TiRe4RuN2 (P-6m2) was studied in PBEsol, where its volume equals 11.9 Å³/atom.
Experimentally, TlZnP3O9 (Pbcm) has a volume of 14.10 Å³/atom (diffraction). TlZnP3O9 (P-6c2) was studied in r2SCAN, where its volume equals 13.7 Å³/atom.
Cs3Cd2Cl7 (I4/mmm) was studied in HSE06+D3, where its volume equals 30.8 Å³/atom.
Within r2SCAN+rVV10, protactinium carbide (PaC) (P6_3/mmc) is found to have a volume of 18.9 Å³/atom.
Within r2SCANh, NaBa2VO5 (P2_1/m) is found to have a volume of 16.5 Å³/atom.
ZrCoGa (P-62m) was studied in r2SCAN, where its volume equals 15.5 Å³/atom.
KScAsF (P4/mmm) was studied in r2SCAN+rVV10, where its volume equals 21.5 Å³/atom.
HgZr2TiS6 (P-3m1) was studied in r2SCAN, where its volume equals 23.9 Å³/atom.
InGa3N4 (Pmn21) was studied in r2SCAN, where its volume equals 12.3 Å³/atom.
TaSBr (Imm2) was studied in PBEsol, where its volume equals 21.6 Å³/atom.
Within r2SCAN, Rb4CdO3 (C2/m) is found to have a volume of 24.3 Å³/atom.
Within r2SCAN, Ca2MnIrSi2 (P4/nmm) is found to have a volume of 20.1 Å³/atom.
Zr2CoNi (Fm-3m) was studied in r2SCAN, where its volume equals 16.4 Å³/atom.
Within r2SCAN+rVV10, KIn3S4 (I422) is found to have a volume of 24.8 Å³/atom.
CaPb2O2Br2 (C2/m) was studied in rev-vdW-DF2, where its volume equals 24.3 Å³/atom.
Na7O2Cl3 (I4/mmm) was studied in r2SCAN, where its volume equals 19.9 Å³/atom.
Within r2SCAN+rVV10, Rb2AgSbCl6 (P2_1/c) is found to have a volume of 28.4 Å³/atom.
As measured, MgHg (Pm-3m) has a volume of 20.35 Å³/atom (diffraction). Within r2SCAN, MgHg (Pm-3m) is found to have a volume of 20.5 Å³/atom.
Within r2SCAN, WBe12 (I4/mmm) is found to have a volume of 8.3 Å³/atom.
Ba4NTe2Cl (P4mm) was studied in r2SCAN+rVV10, where its volume equals 37.0 Å³/atom.
LaBiOSe2 (P4/nmm) was studied in r2SCAN+rVV10, where its volume equals 24.9 Å³/atom.
Within r2SCAN, Ru2RhP2 (P-3m1) is found to have a volume of 13.8 Å³/atom.
Within r2SCAN+D4, half-Heusler HfRhSb (F-43m) is found to have a volume of 20.4 Å³/atom.
Within r2SCAN, CsInF4 (Cmcm) is found to have a volume of 20.2 Å³/atom.
RbPbSnTe2Cl (Pmn2_1) was studied in HSE06, where its volume equals 35.9 Å³/atom.
Zn2ScNbN4 (Pm) was studied in r2SCAN, where its volume equals 11.6 Å³/atom.
Na2ScO2F (P-3m1) was studied in BEEF-vdW, where its volume equals 12.3 Å³/atom.
Within PBE, Nb4VSn2Si (I4/mcm) is found to have a volume of 17.7 Å³/atom.
Experimentally, NdVO4 (I41/amd) has a volume of 14.39 Å³/atom (diffraction). Within r2SCAN, NdVO4 (P6222) is found to have a volume of 17.2 Å³/atom.
Experiment gives Li3InO3 (P-3c1) a volume of 9.91 Å³/atom (diffraction). Within r2SCAN, Li3InO3 (P-31m) is found to have a volume of 10.0 Å³/atom.
Experimentally, RbLuO2 (R-3m) has a volume of 15.98 Å³/atom (diffraction). Within r2SCAN, RbLuO2 (R-3m) is found to have a volume of 16.2 Å³/atom.
Within r2SCAN, LuAlB2O6 (C2/c) is found to have a volume of 8.4 Å³/atom.